Simulation summary

compound  space group  case  method  remark  result  expt.
GeSn5N8  I-4  -  PET-OMat-S (machine-learned potential)  -  shear modulus (Hill average) 44.86 GPa; Young's modulus (Hill average) 115.4 GPa; elastic constant C11 115.9 GPa; elastic constant C12 84.68 GPa; elastic constant C13 72.14 GPa; elastic constant C33 120.1 GPa  -
C2Si3  Cm  [100] axis strained uniaxially by -3.6%  MACE-MPA-0 (machine-learned potential)  -  energy relative to the unstrained cell 10.55 meV/atom; uniaxial stress, positive in tension -8.007 GPa  -
Sc2AlGaO6  R3  under biaxial strain of -1.2% in the (0001) plane  GGA-PBEsol  -  strain normal to the (0001) plane 1.060 %  -
Ga3AlN4  Pm  -2.25% (001) biaxial strain, out-of-plane dimension fixed  GGA-PBEsol  -  mean distance to the nearest neighbour 1.891 Å; shortest distance from Ga to its first shell of neighbours 1.908 Å; longest distance from Ga to its first shell of neighbours 1.934 Å  -
WSi2  P4/mmm  -  PET-OMat-S (machine-learned potential)  -  volume 16.1 Å³/atom  WSi2 (I4/mmm): volume 13.48 Å³/atom (diffraction)
In2GaAlN4  P3m1  P3m1 order with 10% unlike pairs  GGA-PBE  -  energy relative to the P3m1 order with 40% unlike pairs 1.830 meV/atom  -
Pb2AlBiO6  Fm-3m  at 8 GPa  r²SCAN  -  electron effective mass 0.27 m_e  -
Pb3MgO4  P4/mmm  -  r²SCAN  -  calculated band gap 0.00 eV  -
Nd2PtO4  Fmmm  -  GGA-PBEsol  -  formation energy -2.10 eV/atom  -
SbBN2  Cmm2  -  LDA  -  calculated band gap 0.00 eV  -
Ni8GeSi7  Pm  [100] axis strained uniaxially by +3%  GGA-PBEsol  doubtful  energy relative to the unstrained cell 4.849 meV/atom  -
alpha-tungsten diphosphide  -  -  GGA-PBE  -  volume 14.8 Å³/atom  volume 14.60 Å³/atom (diffraction)